Crystal & Space group & Case & Functional & Remark & Result & measured \\
\hline
ordered In$_{0.5}$Ga$_{0.5}$S$_{0.5}$Se$_{0.5}$ & No. 187 & Mg$_{In}$ center, 1/8 substitution & LDA & doubtful & net spin moment of the cell 0.012 μB; largest spin moment on one atom 0.001 μB & - \\
Bi$_{2}$Ni$_{2}$BaO$_{8}$ & No. 148 & - & r2SCAN & - & density of states within about 0.4 eV of the Fermi level 0.322 states/eV per atom; spin polarisation near the Fermi level 33.58 %; largest spin moment on one atom 0.989 μB & - \\
CrNb$_{4}$N$_{5}$ (110) & No. 139 & film 8.6 angstroms in thickness & r2SCAN & not the ground state & work function 3.02 eV & - \\
HgPdCs$_{2}$I$_{6}$ & No. 139 & Hg$_{Pd}^{0}$ center, 40-atom cell, chemical potentials of the pure elements & LDA & doubtful: it includes the strain energy of another functional's geometry & formation energy -0.05 eV & - \\
vacancy-ordered double perovskite rubidium hexabromostannate (111) & - & film 18.4 angstroms in thickness & LDA & - & computed band gap 1.25 eV & - \\
3C-SiC & F-43m & (110) surface, 4.6 Å film, hydrogen-capped & r2SCAN & - & ionization energy 5.43 eV & - \\
GaInAu & No. 216 & - & PBEsol+D3(BJ) & doubtful & density of states within about 0.4 eV of the Fermi level 0.302 states/eV per atom & - \\
ScYBa$_{2}$Se$_{5}$ & No. 36 & - & PBEsol & - & hole mass (harmonic mean over directions) 0.457 m_e & - \\
diamond-cubic Ge & Fd-3m & - & GFN1-xTB (tight binding) & - & volume 24.4 Å³ per atom & volume = 22.63 Å³/atom (298 K, diffraction) \\
Nb$_{2}$ZrHf$_{2}$S$_{10}$ & - & Sb$_{S}$ center (site 6 of 10) in a sheet, 5% Sb doping & PBEsol & - & height between the outermost atoms 3.536 Å; mean distance from the doped site to its 3 nearest neighbours 2.946 Å; change in area per atom -0.573 % & - \\
Al$_{4}$Cu$_{15}$ & No. 123 & - & r2SCAN+D3(BJ) & - & density of states within about 0.4 eV of the Fermi level 0.284 states/eV per atom & - \\
Fe2Co3PtNi2 & Fmm2 & - & PBEsol & - & density of states within about 0.4 eV of the Fermi level 1.047 states/eV per atom; spin polarisation near the Fermi level -44.95 %; largest spin moment on one atom 2.603 μB; energy of mixing from FePt2Ni and FeCo2Ni in the Pmm2 structure -8.274 meV/atom & - \\
AlBN2 & Cm & Zn substituting for B (site 3 of 3), 16.7% Zn & mBJ & - & computed widest gap near the Fermi level 3.399 eV; computed gap between filled and empty levels 0.000 eV & - \\
CuLaSb$_{2}$ & No. 129 & - & PBE+D3 & - & volume 24.8 Å³ per atom & - \\
CuNiRu$_{2}$ (11$\bar{2}$0) & No. 166 & film 7.8 angstroms in thickness & PBEsol & - & work function 4.61 eV & - \\
antimony telluride & No. 62 & isolated sheet, 1-layer slab & HSEsol & - & electron affinity 3.98 eV & - \\
In$_{3}$PAs$_{2}$ (110) & No. 20 & film 11.4 angstroms in thickness & PBEsol & - & surface energy 0.80 J/m² & - \\
TaMoCN & P-6m2 & - & rSCAN & - & density of states within about 0.4 eV of the Fermi level 0.414 states/eV per atom & - \\
ordered WS$_{1.5}$Te$_{0.5}$ & No. 26 & isolated sheet, number of layers: 2 & vdW-DF-C09 & doubtful & ionization energy 4.04 eV & - \\
Sn$_{2}$HfGeSi$_{2}$N$_{8}$ & No. 6 & - & PBEsol & doubtful & formation energy -0.56 eV per atom & - \\
ZrSn2 & Fddd & - & PBE & - & lattice constant a 5.706 Å; lattice constant b 9.663 Å; lattice constant c 10.00 Å; density 7.918 g/cm³; mean distance to the nearest neighbour 2.981 Å; shortest distance between two atoms 2.981 Å & a = 5.643, b = 9.574, c = 9.927 Å (C54 (TiSi2 type), powder XRD, on the paper's own axes) \\
GeSi$_{2}$N$_{4}$ (010) & No. 11 & film 7.4 angstroms in thickness & revTPSS & doubtful: it includes the strain energy of another functional's geometry & surface energy 2.51 J/m² & - \\
tetragonal lead titanate & No. 99 & P$_{O}$ center (next to 2 Ti), 16.7% P doping, +2% biaxial strain in the (001) plane & PBE & - & computed widest gap near the Fermi level 0.605 eV; computed gap between filled and empty levels 0.000 eV & - \\
Cu$_{3}$InO$_{2}$ & No. 166 & Mn$_{In}$ center, 1/4 substitution & PW91 & doubtful: it includes the strain energy of another functional's geometry & substitution energy -0.04 eV & - \\